- TbPt2Zn (P63/mmc): DFT (PBE) rigidity modulus 42.5 GPa, Young's modulus of elasticity 114 GPa
- KBaMnFe3O7 (P63): r2SCAN+U formation enthalpy -1.95 eV per atom
- B2Cs2O6Zr (No. 166): r2SCAN+rVV10 density 4.68 g/cc, decomposition energy (negative if stable) -10 meV per atom, atomization energy per atom 6.23 eV per atom
- InTeF7 (P-1): r2SCAN+rVV10 formation enthalpy -2.49 eV per atom
- I7STa3 (No. 156): r2SCAN+rVV10 formation enthalpy -0.66 eV per atom
- LaLi2NiO4 (No. 121): r2SCAN+U atomic volume 11.5 Å³/atom
- BaCd2Sb2 (No. 164): HSEsol formation enthalpy -0.67 eV per atom
- AgTe3 (No. 5): r2SCAN meta-GGA net spin moment 0.00 μB per atom
- half-Heusler AsNiY: r2SCAN meta-GGA net spin moment 0.00 μB per atom
- AuF6Pt (No. 15): r2SCAN meta-GGA calculated minimum direct band gap 0.93 eV
- betaII-trilithium vanadate: r2SCAN meta-GGA net spin moment 0.00 μB per atom
- Mo3S4 (No. 42), NM calculation: r2SCAN meta-GGA atomic volume 18.6 Å³/atom; vs measured: Mo3S4 (R-3): volume = 18.99 Å³/atom (diffraction)
- Bi3K2Te6 (No. 12): r2SCAN meta-GGA net spin moment 0.00 μB per atom
- CrO6Sb3 (No. 160), double counting: following, kelvin: 600: PBEsol+DMFT at 600 K, paramagnetic paramagnetic bandgap E_g calculated with DMFT 2.4 eV, maximum single-axis long-lived local moment of the paramagnetic phase from DMFT 2.9 μB, largest unscreened (instantaneous) local moment along one axis within DMFT 3.05 μB
- FeTaO4 (C2/m): r2SCAN meta-GGA largest atom-resolved magnetic moment 3.81 μB, magnetic polarization J 0.00 T, energy gain of the FM state over the most stable alternative spin configuration -109.1 meV per magnetic atom; vs measured: FeTaO4 (P42/mnm): ordered moment = 2.96 μB (for Fe, 77 K)
- scandium oxyiodide (No. 59): r2SCAN meta-GGA formation enthalpy -2.79 eV per atom